| Compound | Space group | System | Method | Formation enthalpy [eV/atom] | lab value |
|---|---|---|---|---|---|
| triclinic AuTi7(CO3)16 | No. 2 | - | DFT (r2SCAN) | -1.82 | - |
| rhombohedral magnesium cyanamide | No. 166 | - | r2SCAN+rVV10 | -0.80 | formation enthalpy -61 kcal/mol, or -0.661 eV/atom (298 K) |
| rhombohedral potassium metaantimonate | No. 148 | - | r2SCAN+rVV10 | -1.83 | - |
| hexagonal niobium ditelluride | No. 194 | ISPIN = 1 | r2SCAN+D4 | -0.53 | - |
| trigonal RbPr2Te3 | No. 164 | - | r2SCAN+rVV10 | -1.68 | - |
| hexagonal Cs2NaFeF6 | - | - | r2SCAN+U | -2.96 | - |
| CoAlGe | P21/m | - | DFT (r2SCAN) | -0.18 | - |
| tetragonal AcIr2In2 | No. 129 | - | DFT (r2SCAN) | -0.50 | - |
| tetragonal VCo4Be3 | No. 123 | - | DFT (r2SCAN) | -0.26 | - |
| RuRh8 | I4/mmm | - | DFT (r2SCAN) | 0.00 | - |
| Ca3Cu2Pb2P4 | R-3m | - | vdW-DF3-opt2 | -0.75 | - |
| orthorhombic Sb2Te2S | No. 62 | - | r2SCAN+rVV10 | -0.15 | - |
| monoclinic ZrTi2O6 | No. 12 | - | hybrid DFT (HSE06) | -3.29 | - |
| PbTi2O6 | Pbcn | - | DFT (r2SCAN) | -2.53 | - |
| tetragonal NaCuTe | No. 129 | - | hybrid DFT (HSE06) | -0.66 | - |
| Ag2CdZn3Ga2S8 | P1 | - | hybrid DFT (HSE06) | -0.78 | - |
| trigonal MnCoGa | No. 156 | - | DFT (r2SCAN) | -0.19 | - |
| ZnHfO3 | R-3c | - | DFT (r2SCAN) | -2.86 | - |
| Hf3SnC | Cmcm | - | DFT (PBEsol) | -0.70 | - |
| RuBe4Cd3Sn8P16 | P1 | - | r2SCANh | -0.19 | - |
| triclinic InI2Br | No. 1 | - | r2SCAN+rVV10 | -0.74 | - |
| tetragonal CaSiP2 | No. 92 | - | HSEsol | -0.77 | - |
| orthorhombic Ag3Sb | No. 59 | - | DFT (r2SCAN) | 0.04 | formation enthalpy -0.5199 kJ/mol (powder) |
| Ag3AsSe4 | Pmn21 | - | DFT (r2SCAN) | -0.11 | - |
| orthorhombic NbPdGe | No. 62 | - | r2SCAN+rVV10 | -0.54 | - |
| tetragonal HgBeSe2 | No. 115 | - | r2SCAN+rVV10 | -0.52 | - |
| CuAl2-type iron digermanide | - | - | revTPSS | -0.20 | - |
| orthorhombic HgZn2Se3 | No. 44 | - | DFT (r2SCAN) | -0.64 | - |
| Pd6Ag5Sn | Pmmm | - | DFT (r2SCAN) | -0.21 | - |
| tetragonal CuZn2AlTe4 | No. 121 | - | HSEsol | -0.54 | - |
| CsCl-type TmAu | Pm-3m | - | DFT (r2SCAN) | -0.98 | - |
| trigonal Hf2Ti3N4 | No. 164 | - | DFT (r2SCAN) | -1.75 | - |